Computed values

| crystal | space group | system | functional | remark | result | lab value |
|---|---|---|---|---|---|---|
| Ni5O8 | C2/m | at 600 K | r2SCAN+U | - | 50% thermal conductivity accumulation frequency 91 cm^-1; 90% thermal conductivity accumulation frequency 225 cm^-1 | - |
| Ca2Zr7O16 | R-3 | electrons in the conduction band | r2SCAN+SOC | - | Seebeck coefficient (1e+18 cm⁻³ doping, 900 K) -799 μV K⁻¹; Seebeck coefficient (1e+19 cm⁻³ doping, 900 K) -601 μV K⁻¹; Seebeck coefficient (1e+20 cm⁻³ doping, 900 K) -402 μV K⁻¹; Seebeck coefficient (1e+21 cm⁻³ doping, 900 K) -204 μV K⁻¹ | - |
| MgCo2Mn2O8 | Imm2 | - | r2SCAN+U and HSE06 | - | static dielectric constant ε0 10.2 | - |
| Sb2TeS2 | R3m | electrons in the conduction band | r2SCAN+SOC | The undoped crystal's own electrons and holes change the coefficient by 10 μV/K or more up to 10¹⁸ per cm³ at 600 K and up to 10¹⁹ at 900 K, and the second set's often at heavier doping and lower temperature too. Those values, of which some even have their sign reversed, hang on the gap, and on giving electrons and holes the same relaxation time. r2SCAN usually makes a gap too narrow. HSE06 gives these bands a gap of 0.70 eV | Seebeck coefficient (1e+18 cm⁻³ doping, 900 K) 27 μV K⁻¹; Seebeck coefficient (1e+19 cm⁻³ doping, 900 K) -206 μV K⁻¹; Seebeck coefficient (1e+20 cm⁻³ doping, 900 K) -186 μV K⁻¹; Seebeck coefficient (1e+21 cm⁻³ doping, 900 K) -107 μV K⁻¹ | - |
| HoMnO3 | Pnma | - | r2SCAN+U and HSE06 | - | static dielectric constant ε0 17.0 | HoMnO3 (P63cm): static permittivity = 16 (single crystal, along c, capacitance bridge at 100 kHz) |
| SrIn2Se2S2 | Cccm | electrons in the conduction band | HSE06+SOC | - | highest power factor normalised by the relaxation time at room temperature 10 ×10¹⁰ W/(m K² s); highest power factor normalised by the relaxation time at 600 K 26 ×10¹⁰ W/(m K² s); highest power factor normalised by the relaxation time at 900 K 40 ×10¹⁰ W/(m K² s) | - |
| InGa2Sb3 | Cc | at 300 K | r2SCAN+rVV10 | - | a-axis lattice thermal conductivity of a single 100 nm grain 5.0 W/mK; intragrain lattice thermal conductivity along b for a grain size of 100 nm 4.3 W/mK; single-grain lattice thermal conductivity κl (c axis, 100 nm grain) 4.8 W/mK | - |
| half-Heusler ErAuSn | F-43m | electrons in the conduction band | hybrid DFT (HSE06) | - | Seebeck coefficient (1e+18 cm⁻³ doping, 300 K) -245 μV K⁻¹; Seebeck coefficient (1e+19 cm⁻³ doping, 300 K) -313 μV K⁻¹; Seebeck coefficient (1e+20 cm⁻³ doping, 300 K) -135 μV K⁻¹; Seebeck coefficient (1e+21 cm⁻³ doping, 300 K) -30 μV K⁻¹ | - |
| BaWO4 | P21/c | at a temperature of 300 K | DFT (r2SCAN) | - | a-axis lattice thermal conductivity of a single 100 nm grain 1.1 W/mK; intragrain lattice thermal conductivity along b for a grain size of 100 nm 1.3 W/mK; single-grain lattice thermal conductivity κl (c axis, 100 nm grain) 0.86 W/mK | - |
| Cd4BeSe5 | I-4 | at a temperature of 300 K | r2SCAN+rVV10 | - | 50% thermal conductivity accumulation frequency at 100 nm grain size 32 cm^-1; 90% thermal conductivity accumulation frequency at 100 nm grain size 89 cm^-1 | - |
| WMoSe2S2 | P-3m1 | at 300 K | r2SCAN+rVV10 | - | median vg of heat-carrying phonons along the κ_max direction 2.5 km s⁻¹; median lifetime of heat-carrying phonons along the direction of highest thermal conductivity 55 ps | - |
| La(CN2)F | Cmcm | at a temperature of 300 K | DFT (r2SCAN) | - | a-axis lattice thermal conductivity of a single 100 nm grain 2.4 W/mK; intragrain lattice thermal conductivity along b for a grain size of 100 nm 2.3 W/mK; single-grain lattice thermal conductivity κl (c axis, 100 nm grain) 2.5 W/mK | - |
| Ba(N3)2 | P21/m | - | DFT (r2SCAN) | - | root-mean-square displacement of barium atoms along a at 298 K 0.114 Å; rms displacement of Ba along the b axis at 298 K 0.108 Å; rms displacement of Ba along c at 298 K 0.118 Å; root-mean-square displacement of nitrogen atoms along a at 298 K 0.145 Å; rms displacement of N along the b axis at 298 K 0.151 Å; rms displacement of N along c at 298 K 0.137 Å | - |
| Rb2SrCr2O8 | R-3m | electrons in the conduction band | HSE06+SOC | - | Seebeck coefficient (1e+18 cm⁻³ doping, 600 K) -784 μV K⁻¹; Seebeck coefficient (1e+19 cm⁻³ doping, 600 K) -586 μV K⁻¹; Seebeck coefficient (1e+20 cm⁻³ doping, 600 K) -387 μV K⁻¹; Seebeck coefficient (1e+21 cm⁻³ doping, 600 K) -190 μV K⁻¹ | - |
| ZnWO4 | C2/c | - | r2SCAN+rVV10 | - | single-axis rms displacement u_rms (Zn, 0 K) 0.045 Å; single-axis rms displacement u_rms (W, 0 K) 0.029 Å; single-axis rms displacement u_rms (O, 0 K) 0.056 Å | - |
| Li2Co(SO4)2 | P21/c | - | r2SCAN+U | - | single-axis rms displacement u_rms (Li, 298 K) 0.120 Å; single-axis rms displacement u_rms (Co, 298 K) 0.087 Å; single-axis rms displacement u_rms (S, 298 K) 0.081 Å; single-axis rms displacement u_rms (O, 298 K) 0.106 Å | - |
| Bi3InSe6 | R3m | electrons in the conduction band | HSE06+SOC | - | Seebeck coefficient (1e+18 cm⁻³ doping, 900 K) -146 μV K⁻¹; Seebeck coefficient (1e+19 cm⁻³ doping, 900 K) -205 μV K⁻¹; Seebeck coefficient (1e+20 cm⁻³ doping, 900 K) -89 μV K⁻¹ | - |
| Hf2Pd2GaSb | I-42d | at a temperature of 600 K | DFT (r2SCAN) | - | 50% thermal conductivity accumulation frequency 46 cm^-1; 90% thermal conductivity accumulation frequency 111 cm^-1 | - |
| SrWN3 | C2/m | at a temperature of 300 K | DFT (r2SCAN) | - | a-axis lattice thermal conductivity of a single 100 nm grain 3.4 W/mK; intragrain lattice thermal conductivity along b for a grain size of 100 nm 7.5 W/mK; single-grain lattice thermal conductivity κl (c axis, 100 nm grain) 4.7 W/mK | - |
| HgZnSe2 | Pna21 | at 300 K | r2SCAN+rVV10 | - | a-axis lattice thermal conductivity of a single 100 nm grain 0.56 W/mK; intragrain lattice thermal conductivity along b for a grain size of 100 nm 0.59 W/mK; single-grain lattice thermal conductivity κl (c axis, 100 nm grain) 0.61 W/mK | - |
| NaBe4SbO7 | P63mc | electrons in the conduction band | HSE06+SOC | - | highest power factor normalised by the relaxation time at room temperature 6.8 ×10¹⁰ W/(m K² s); highest power factor normalised by the relaxation time at 600 K 20 ×10¹⁰ W/(m K² s); highest power factor normalised by the relaxation time at 900 K 32 ×10¹⁰ W/(m K² s) | - |
| Cu2CdGeTe3Se | Cm | holes | HSE06+SOC | - | Seebeck coefficient (1e+18 cm⁻³ doping, 600 K) 494 μV K⁻¹; Seebeck coefficient (1e+19 cm⁻³ doping, 600 K) 328 μV K⁻¹; Seebeck coefficient (1e+20 cm⁻³ doping, 600 K) 164 μV K⁻¹; Seebeck coefficient (1e+21 cm⁻³ doping, 600 K) 64 μV K⁻¹ | - |
| palmierite-type Sr3(PO4)2 | - | - | DFT (r2SCAN) | - | strongest IR peak position 1005 cm^-1; highest infrared intensity among the vibrational modes 3342 km/mol; combined IR intensity of all vibrational modes 7939 km/mol; wavenumber of the highest-lying longitudinal polar phonon 1154 cm^-1 | - |
| Ba3V4O13 | C2/c | holes | HSE06+SOC | The holes are so heavy that they may hop rather than move in bands, which the calculation assumes | Seebeck coefficient (1e+18 cm⁻³ doping, 900 K) 791 μV K⁻¹; Seebeck coefficient (1e+19 cm⁻³ doping, 900 K) 593 μV K⁻¹; Seebeck coefficient (1e+20 cm⁻³ doping, 900 K) 394 μV K⁻¹; Seebeck coefficient (1e+21 cm⁻³ doping, 900 K) 191 μV K⁻¹ | - |